hcp Tm (P63/mmc): calculated and measured properties

C11: calculated: RPBE 81.9 GPa; optB86b-vdW 91.3 GPa; BEEF-vdW 90.1 GPa; DFT-LDA 88.9 GPa; r2SCAN meta-GGA 93.7 GPa; revPBE+D3 92.1 GPa; B3LYP 89.9 GPa; vdW-DF3-opt2 91.3 GPa; revTPSS 93.3 GPa; GGA-PBE 87 GPa; rVV10 90 GPa; LAK 95.3 GPa; rev-vdW-DF2 90.7 GPa; GGA-PBEsol 92.5 GPa | lab: 92.5 GPa (ultrasonic velocities at room temperature)
Bulk modulus: calculated: GGA-PBE 45.5 GPa; rVV10 48.2 GPa; RPBE 42.2 GPa; revPBE 43 GPa; LAK 48.3 GPa; r²SCAN+D4 46 GPa; GGA-PBEsol 48.4 GPa; vdW-DF-cx 48.7 GPa; HSE06 hybrid DFT 46.3 GPa; DFT-LDA 50.1 GPa; PET-OMat, Reuss's bound at 300 K, on a structure that the potential relaxed and DFT didn't 38.7 GPa; revTPSS 48.1 GPa; r2SCAN meta-GGA 46 GPa; optB88-vdW 48.4 GPa | lab: 44.5 GPa (hcp, 300 K, adiabatic); 45 GPa (293 K, adiabatic); 45.6 GPa (298 K); 44.4 GPa (300 K)
Debye temperature: calculated: BEEF-vdW 194 K; DFT-LDA 194 K; rev-vdW-DF2 195 K; r²SCAN+D4 200 K; GGA-PBE 193 K; GGA-PBEsol 197 K; optB86b-vdW 195 K; r2SCAN meta-GGA 200 K; MS2 200 K; vdW-DF2 186 K; PBE+D3 198 K; OFR2 198 K; AM05 197 K; BLYP 186 K | lab: 200 K (0 K, from elastic constants); 191 K (298 K, from elastic constants)